DFT results

Na2Li6Ti12B32I (R-3m); r2SCAN; calculated band gap: 0.00 eV
CsAlGeO4 (P2_1), (001)-oriented surface; r2SCAN; surface energy: 0.56 J/m²
LiNdS2 (R-3m); r²SCAN+rVV10; shear modulus: 27 GPa; Young's modulus: 69 GPa
LiSrSb (P6_3/mmc); r2SCAN; shear modulus: 30 GPa; Young's modulus: 70 GPa
NdCdAsO (P4/nmm); r2SCAN; energy of formation: -1.93 eV per atom
SrTiO2F (Pnma); r2SCAN; energy of formation: -3.39 eV per atom
In3Zr9N10 (R-3m); r2SCAN; energy of formation: -1.61 eV per atom
gamma-Nb4N3; r2SCAN; shear modulus: 157 GPa; Young's modulus: 401 GPa
Li3SrCaPN4 (P21); r2SCAN; density: 3.22 g/cm³; energy above competing phases: -25 meV/atom; cohesive energy: 4.13 eV/atom
TaRu2 (I4/mmm); r2SCAN; density: 13.79 g/cm³; energy above competing phases: 248 meV/atom; cohesive energy: 6.96 eV/atom; states at Fermi level: 0.89 per eV per atom
Ba8Cu4(NO4)(AsO4)7 (Pm); r²SCAN+U; volume: 16.9 Å³ per atom
BaCu4Ag (Cmmm), (110)-oriented surface; r2SCAN; surface energy: 0.90 J/m²
LuCuO2 (R-3m); r2SCAN; density: 7.69 g/cm³; energy above competing phases: 31 meV/atom; cohesive energy: 6.01 eV/atom
Cu2ReO5 (P-1); r2SCAN; energy of formation: -1.20 eV per atom
Ni2Cu2Zn3Sn (P-4m2), (112)-oriented surface; r2SCAN (remark: on (112), next to Ni); barrier to splitting adsorbed H2 in r2SCAN: 0.07 eV; transition-state energy for splitting H2 in r2SCAN: -0.11 eV
Y2Th4SnSe12 (P-1); r²SCAN+rVV10; energy of a vacancy of Se in a face: 2.48 eV
ordered Ba0.5Sr0.5O (R-3m); r²SCAN+rVV10; volume: 18.9 Å³ per atom
EuHf17(CN2)9N17F (P3m1); r2SCAN; shear modulus: 33 GPa; Young's modulus: 92 GPa
KLa2Te3 (P6_3/mmc), (0001)-oriented surface; PBEsol; surface energy: 0.37 J/m²
Ba20Bi3Sc8O28 (P4/mmm); r2SCAN; volume: 20.6 Å³ per atom
SrLa2Cu2ZnTe3Se3 (Cm); an optimally tuned hybrid with spin-orbit coupling; calculated band gap: 2.20 eV
TaGa3 (I4/mmm); r2SCAN; volume: 15.6 Å³ per atom [experimental value: volume = 16.05 Å³/atom (diffraction)]
KZn7Pd7AuF48 (R3); r²SCAN0; calculated band gap: 3.80 eV
Sr7Nb2O12 (P2/c); MS2; volume: 15.5 Å³ per atom